* CaZnV2O7 (No. 5): PET-OMAD-S (machine-learned potential) volume 13.1 Å³ per atom
* NaLaIn2I6 (No. 146), -1.5% axial strain in the [0001] direction: r2SCAN meta-GGA volume 45.1 Å³ per atom
* NaCl-type indium monophosphide, ε_biax = -1% in the (001) plane: HSE06 hybrid DFT volume 20.3 Å³ per atom [experiment: unstrained InP (F-43m): volume 25.41 Å³/atom (diffraction)]
* CsSn2Br5 (No. 140), +3% axial strain in the [110] direction: DFT (PBEsol) volume 33.6 Å³ per atom [experiment: unstrained CsSn2Br5 (I4/mcm): volume 34.36 Å³/atom (diffraction)]